Simulation summary

Q: What does PET-MAD-S 1.6 (machine-learned potential) give for ordered Ti2Mg0.5Cd0.5 in #65?
A: The volume is 18.3 Å³ per atom.

Q: What does PET-OMat-S (machine-learned potential) give for ordered W0.5Mo0.5Rh in #123?
A: The volume is 14.9 Å³ per atom.

Q: What does GFN1-xTB (tight binding) give for InGa2P3 in #119?
A: The volume is 23.4 Å³ per atom.

Task: estimate the MS-PBEl result for Ti2Nb2VN5 in #156.
Answer: volume 10.0 Å³ per atom

Task: estimate the r2SCAN result for KCoO2 in P4/nmm (+1% biaxial strain in the (001) plane) (remark: not the ground state).
Answer: volume 14.5 Å³ per atom
In the lab, unstrained KCoO2 (P4/nmm) shows a volume of 14.36 Å³/atom (diffraction).

Q: What does r2SCAN give for dipotassium tetrachlorozincate (K2ZnCl4) in #139?
A: The volume is 26.6 Å³ per atom.
In experiments on K2ZnCl4 (Pna21), the volume is 28.60 Å³/atom (diffraction).

Q: What does r2SCAN give for K2AgSbO4 in #82 ((001) in-plane biaxial strain of -2%)?
A: The volume is 18.1 Å³ per atom.

Q: What does AM05 give for ordered Zn0.5Cd0.5Cu2O3 in #25?
A: The volume is 11.0 Å³ per atom.